DFT results

Formula, Symmetry, System, Functional, Remark, top zone-centre optical mode [cm^-1], experiment
Sn3Si5, P-43m, "+2.4% uniaxial strain along [111], other dimensions held", GFN1-xTB (tight binding), without LO-TO splitting, 420, -
ZnSnO3 (zinc metastannate), C2/m, -, rigid-ion Morse (force field), without LO-TO splitting, 786, -
Ir3AgCu4Al8, Cm, -, PET-OMAD-S (machine-learned potential), without LO-TO splitting, 413, -
cubic sodium thiophosphate, -, +1.5% uniaxial strain along [111], DFT (PBEsol), without LO-TO splitting, 515, "unstrained Na3PS4 (P-421c): highest zone-centre phonon = 570 cm⁻¹ (powder, 100 K, Raman)"
1T-tin diselenide, P-3m1, -, rev-vdW-DF2, without LO-TO splitting, 226, -
BaAlGe, P-6m2, +0.75% biaxial strain in the (0001) plane, DFT (PBE), without LO-TO splitting, 317, -
ordered Mg0.5Zn0.5O, R3m, -, DFT (PBE), without LO-TO splitting, 530, -
TlAlPAs, Pmm2, -, DFT (PBE), without LO-TO splitting, 390, -
Pb2ZrTiO6 (PZT 50/50), P4/mmm, on the lattice of Ba2ZrTiO6, MACE-MPA-0 (machine-learned potential), without LO-TO splitting, 699, -
PbGe4S5, I4/mmm, -, PET-MAD-S 1.6 (machine-learned potential), without LO-TO splitting, 312, -
Ba2TiPbO6, Fm-3m, -, DFT-LDA, without LO-TO splitting, 757, -
PdNi, P-6m2, -, PET-OMat-S (machine-learned potential), without LO-TO splitting, 245, -
Cu4SiP10, R3m, -, MACE-MPA-0 (machine-learned potential), without LO-TO splitting, 412, -
VTaCSi, R3m, -, SevenNet-l3i5 (machine-learned potential), without LO-TO splitting, 604, -
KBiZrTiO6, Cm, -, MACE-MPA-0 (machine-learned potential), without LO-TO splitting, 814, -
Ga4Te2SeS, P3m1, -, DFT-LDA, without LO-TO splitting, 303, -
rock-salt rubidium bromide, -, -, DFT (PBE), without LO-TO splitting, 76, "RbBr (Fm-3m): highest zone-centre phonon = 88 cm⁻¹ (film, far-infrared transmission)"
La2PtAlGe2, Imm2, -, DFT (PBE), without LO-TO splitting, 334, -
ZnNiTe2, P-3m1, -, DFT (PBEsol), without LO-TO splitting, 180, -
In6Al2N7Sb, Cm, -, PET-OMat-S (machine-learned potential), without LO-TO splitting, 695, -
KAlTe2, I4/mcm, +2% biaxial strain in the (001) plane, DFT (PBEsol), without LO-TO splitting, 336, -
MgZn3Bi2S, P4/mmm, -, PET-MAD-S 1.6 (machine-learned potential), without LO-TO splitting, 287, -
α-tin selenide, -, +1.2% shear strain between [001] and [100], rVV10, without LO-TO splitting, 173, -
Sc3YN, Pm-3m, -, DFT (PBE), without LO-TO splitting, 272, -
In (indium), I41/amd, -, DFT (PBEsol), without LO-TO splitting, 120, -
PtCuAl, P3m1, -, MACE-MPA-0 (machine-learned potential), without LO-TO splitting, 335, -
MgY2S4, P-6m2, -, DFT (PBE), without LO-TO splitting, 428, -
zinc-blende GeC, F-43m, +2% biaxial strain in the (001) plane, DFT (PBEsol), without LO-TO splitting, 642, -
K2NaAlF6 (dipotassium sodium hexafluoroaluminate), Fm-3m, -1% biaxial strain in the (111) plane, DFT (PBEsol), without LO-TO splitting, 582, unstrained K2NaAlF6 (Fm-3m): highest zone-centre phonon = 590 cm⁻¹ (infrared band)
Cs2AgGaCl6, P-3m1, +1.6% uniaxial strain along [0001], DFT (PBE), without LO-TO splitting, 252, -
Ti2RuCu, P4mm, -, DFT (PBEsol), without LO-TO splitting, 305, -
β-brass (CuZn), Pm-3m, -, AM05, without LO-TO splitting, 212, -